Simulation summary

crystal & symmetry & system & functional & result & expt. \\
\hline
tetragonal In$_{3}$P$_{2}$Sb & I4/mmm & external pressure of 3 GPa & r2SCAN+SOC & density of states within about 0.2 eV of the Fermi level 0.463 states/eV per atom & - \\
orthorhombic Nb$_{4}$Ni & Fmmm & - & SevenNet-0 (machine-learned potential) & lowest optical phonon at the zone centre (negative if imaginary) 57.28 cm⁻¹ & - \\
orthorhombic MnCoNi$_{2}$ & Pmmm & - & PBEsol & volume 11 Å³ per atom & - \\
MgSc4Ir2 & R-3m & - & HSE03 & density of states within about 0.2 eV of the Fermi level 0.623 states/eV per atom & - \\
trigonal Hf$_{4}$ZrSe$_{8}$Te$_{2}$ & P3m1 & external pressure of 6 GPa & r2SCAN+rVV10 & lattice constant a 3.690 Å; lattice constant c 29.60 Å; density 8.050 g/cm³; mean distance to the nearest neighbour 2.660 Å; shortest distance from Hf to its first shell of neighbours 2.613 Å; longest distance from Hf to its first shell of neighbours 2.834 Å & - \\
C2H6Cd & P21/c & +6.75% shear strain between [010] and [100] & HSE06+D3 & mean distance to the nearest neighbour 1.207 Å; shortest distance from Cd to its first shell of neighbours 2.125 Å; longest distance from Cd to its first shell of neighbours 2.137 Å & - \\
trigonal Ge$_{3}$Si$_{2}$C & P3m1 & - & GFN1-xTB (tight binding) & lowest optical phonon at the zone centre (negative if imaginary) 51.32 cm⁻¹ & - \\
trigonal CaSnTeO$_{6}$ & P312 & - & r2SCAN & volume 13 Å³ per atom & - \\
tetragonal Rb$_{4}$HfSe$_{4}$ & I$\bar{4}$2m & - & evGW@r2SCAN & computed smallest direct gap 4.684 eV & - \\
ZrGeO4 & Cmmm & - & r2SCAN & volume 11 Å³ per atom & ZrGeO4 (I41/a): volume 10.41 Å³/atom (diffraction) \\
triclinic C$_{6}$H$_{3}$I$_{2}$NSe$_{3}$ & P$\bar{1}$ & +1.5% [010] uniaxial strain & HSE06+D3 & computed smallest direct gap 1.030 eV; energy relative to the unstrained cell 0.029 meV/atom; uniaxial stress, positive in tension 0.100 GPa & - \\
cubic NbMnIrAl & F$\bar{4}$3m & - & MACE-MPA-0 (machine-learned potential) & lowest optical phonon at the zone centre (negative if imaginary) 161.4 cm⁻¹ & - \\
In2PbCl2Br2 & C2/m & -2.4% biaxial strain in the (001) plane & rVV10 & volume 33 Å³ per atom & - \\
α-oxygen & - & external pressure of 3 GPa & PBEsol+SOC & magnetic moment 1.0 μB per atom & - \\
trigonal Hf$_{4}$TiS$_{5}$Se$_{5}$ & P3m1 & ε$_{biax}$ = +2% in the (0001) plane, all other strains zero & r2SCAN+D3(BJ) & mean distance to the nearest neighbour 2.586 Å; shortest distance from Se to its first shell of neighbours 2.622 Å; longest distance from Se to its first shell of neighbours 2.676 Å & - \\
monoclinic In$_{3}$GaNSb$_{3}$ & Pm & - & r2SCAN & density 5.963 g/cm³; mean distance to the nearest neighbour 2.430 Å; lattice constant a 5.949 Å; lattice constant b 4.270 Å; lattice constant c 8.698 Å; β of the conventional cell 90.36 ° & - \\